Formula, Space group, System, experiment, Method, Remark, Result
CaO3, #41, -, -, DFT-HSE06, -, calculated smallest direct gap 4.774 eV
YOH, #166, -, -, MS0, -, calculated smallest direct gap 4.391 eV
SiBr3, #148, under 4 GPa, -, r2SCANh, -, calculated smallest direct gap 5.219 eV
Cd7S4Se3, #160, -, -, r2SCAN+D4, -, calculated smallest direct gap 1.150 eV
MgGa2Se4, #111, -, "MgGa2Se4 (defect chalcopyrite-like, tetragonal, I-4): band gap 2.96 eV (powder, 300 K, UV-Vis-NIR diffuse reflectance)", r2SCAN-L, -, calculated smallest direct gap 1.579 eV
Pb4Zn2S3Se3, C2/m, on the lattice of Pb4Sn2S3Se3, -, DFT-r2SCAN, -, calculated smallest direct gap 1.018 eV
CuAlSTe, Cc, -, -, DFT-HSE06, -, calculated smallest direct gap 2.489 eV
K3H2Br, P-3m1, -, -, DFT (LDA), -, calculated smallest direct gap 3.529 eV
beta-PbO2, P42/mnm, +1.2% biaxial strain in the (100) plane, -, HSE12s, -, "calculated smallest direct gap 0.864 eV; energy relative to the unstrained cell 2.353 meV/atom; mean in-plane stress, positive in tension 2.359 GPa"
In3Al2Sb2As3, #160, uniaxial [1-100] strain of -2%, -, r2SCAN0+SOC, -, "calculated smallest direct gap 0.843 eV; energy relative to the unstrained cell 3.228 meV/atom; uniaxial stress, positive in tension -1.810 GPa"
CdAlGaSe2Te2, C2, -, -, r2SCAN50+SOC, -, calculated smallest direct gap 4.365 eV
alpha-AgGaO2, R-3m, -, AgGaO2 (Pna21): band gap 2.19 eV (powder), B3LYP, -, calculated smallest direct gap 3.763 eV
CdZn3Se3Te, P3m1, on the lattice of MgZn3Se3Te, -, DFT-PBEsol, -, calculated smallest direct gap 0.447 eV
InS, #166, (0001) plane strained biaxially by -1%, "unstrained InS (β, orthorhombic): smallest direct gap 2.58 eV", rev-vdW-DF2, -, calculated smallest direct gap 0.747 eV
chalcopyrite AgInTe2, -, "+2.25% strain along the [110] axis, no transverse cell relaxation", "unstrained AgInTe2 (I-42d): smallest direct gap 1.12 eV (300 K, absorption)", DFT-HSE06, -, "calculated smallest direct gap 0.935 eV; energy relative to the unstrained cell 3.275 meV/atom; uniaxial stress, positive in tension 1.345 GPa"
CdPbGeO4, #26, (100) plane strained biaxially by +1.6%, -, HSEsol+SOC, doubtful, calculated smallest direct gap 0.361 eV
LiNbRhIn, #216, -, -, mBJ, -, calculated smallest direct gap 0.962 eV
LiIrSe2, P-3m1, -, -, DFT-HSE06, -, calculated smallest direct gap 1.800 eV
InNbO4, #216, -, -, evGW@r2SCAN, -, calculated smallest direct gap 7.688 eV
InSiS3, #162, (0001) plane strained biaxially by +1%, -, vdW-DF3-opt2, -, calculated smallest direct gap 1.759 eV
Mg2Cd2HgTe5, #44, -, -, DFT-PBEsol, -, calculated smallest direct gap 0.969 eV
AlNbO4, #13, -, -, DFT-HSE06, -, calculated smallest direct gap 4.902 eV
8H-SiC, -, (0001) plane strained biaxially by +1%, "unstrained SiC (cubic, F-43m): smallest direct gap 6.0 eV (300 K)", DFT-HSE06, -, calculated smallest direct gap 3.874 eV
CaClI, #12, under 1.5 GPa, -, PBE0, -, calculated smallest direct gap 6.165 eV
Ra3Sr3S2O4, #2, -, -, LC-ωPBE, -, calculated smallest direct gap 8.470 eV
Mg3ZnSeTe3, #8, (100) plane strained biaxially by -0.75%, -, TASK, -, calculated smallest direct gap 3.332 eV
Sn2GeSi7, #160, -, -, DFT (LDA), doubtful: the gap is so narrow that the bands may be crossed or inverted, calculated smallest direct gap 0.184 eV
Zr3GeO8, #47, -, -, DFT-HSE06, -, calculated smallest direct gap 3.098 eV; hole mass (harmonic mean over directions) 1.956 m_e; shear modulus (Hill average) 101.7 GPa; Young's modulus (Hill average) 264.4 GPa; Poisson's ratio (Hill average) 0.300; longitudinal speed of sound in a polycrystal 8.050 km/s
ScAl2CNO, #166, uniaxial [11-20] strain of -1.5%, -, DFT-HSE06, -, "calculated smallest direct gap 1.731 eV; energy relative to the unstrained cell 2.773 meV/atom; uniaxial stress, positive in tension -5.417 GPa"
K2CdSiTe4, #121, "[110], [001] shear strain component = +3.6%", -, DD-r2SCANH, -, calculated smallest direct gap 2.339 eV
CaZn2WO6, #146, -, -, DD-r2SCANH, -, calculated smallest direct gap 5.339 eV
RbCsI2O6, #6, -, -, PBE0, -, calculated smallest direct gap 5.067 eV